Calculated properties

1. MgRuN2(11-20) surface (R3m), 9.8 Å thick film: DFT-PBEsol (remark: doubtful: the gap is so narrow that the bands may be crossed or inverted) calculated direct band gap 0.164 eV
2. ordered W0.5Mo0.5O3 (Amm2): DFT (r2SCAN) calculated direct band gap 1.201 eV
3. tetradymite-type Bi2Se2Te, 2D form, 2L: DFT (LDA) calculated direct band gap 0.622 eV [lab value: bulk Bi2Se2Te (alloy, R-3m): band gap 0.25 eV (ARPES at 10-80 K)]
4. MgZnTe2 (P3m1), (11-20) surface, 4.4 Å film: HSE06@PBE calculated direct band gap 3.607 eV
5. orthorhombic tridymite (SiO2) (C2221): hybrid DFT (HSE06) calculated direct band gap 7.312 eV [lab value: SiO2 (P42/mnm): optical gap 8.75 eV (single crystal, 290 K, optical absorption threshold)]
6. barium selenite (BaSeO3) (P21/m), (010) surface plane, 5.6 Å thick film: DFT-PBEsol calculated direct band gap 4.458 eV
7. ordered MoS1.5Se0.5 (Cm), 2D form, 1L: rVV10 calculated direct band gap 1.710 eV
8. diphosphorus trisulfide (P2S3) (P-1): PBE0@PBE calculated direct band gap 3.482 eV